At the HSE06 hybrid DFT level, Bi3GaO6 in Cmc21, No. 36 (remark: without LO-TO splitting) shows a highest phonon wavenumber at q = 0 (without LO–TO splitting) of 648 cm⁻¹.
At the r2SCAN+rVV10 level, Bi3SbTe6 in R3m (remark: without LO-TO splitting) shows a highest phonon wavenumber at q = 0 (without LO–TO splitting) of 163 cm⁻¹.
According to r2SCAN meta-GGA, CaMg3(CO3)4 in R32, No. 155 (remark: without LO-TO splitting) has a highest phonon wavenumber at q = 0 (without LO–TO splitting) of 1512 cm⁻¹.
At the r2SCAN meta-GGA level, VO(AsO4) in Cc (remark: without LO-TO splitting) shows a highest phonon wavenumber at q = 0 (without LO–TO splitting) of 1084 cm⁻¹.
At the r2SCANh level, GeSeS in P21/c, No. 14 (remark: without LO-TO splitting) shows a highest phonon wavenumber at q = 0 (without LO–TO splitting) of 412 cm⁻¹.
At the r2SCANh level, KCaSiO3(OH) in P21, No. 4 (remark: without LO-TO splitting) shows a highest phonon wavenumber at q = 0 (without LO–TO splitting) of 2796 cm⁻¹.
At the r2SCANh level, Li4Sr3Ge2N6 in C2/m, No. 12 (remark: without LO-TO splitting) shows a highest phonon wavenumber at q = 0 (without LO–TO splitting) of 764 cm⁻¹.
According to HSEsol, CdAlSbTe in R3m, No. 160 (remark: without LO-TO splitting) has a highest phonon wavenumber at q = 0 (without LO–TO splitting) of 311 cm⁻¹.
According to r2SCAN+U, Li4Ni3Mn(PO4)4 in Pm, No. 6 (remark: without LO-TO splitting) has a highest phonon wavenumber at q = 0 (without LO–TO splitting) of 1137 cm⁻¹.
According to r2SCANh, SrMg3GeN4 in Cm, No. 8 (remark: without LO-TO splitting) has a highest phonon wavenumber at q = 0 (without LO–TO splitting) of 775 cm⁻¹.
According to HSE06 hybrid DFT, BaDy2S4 in I41/amd, No. 141 (remark: without LO-TO splitting) has a highest phonon wavenumber at q = 0 (without LO–TO splitting) of 310 cm⁻¹.
At the r2SCANh level, ZrW2O8 in P213 (remark: without LO-TO splitting) shows a highest phonon wavenumber at q = 0 (without LO–TO splitting) of 1055 cm⁻¹. In the lab, it shows a highest zone-centre phonon of 1030 cm⁻¹ (powder, 298 K, Raman).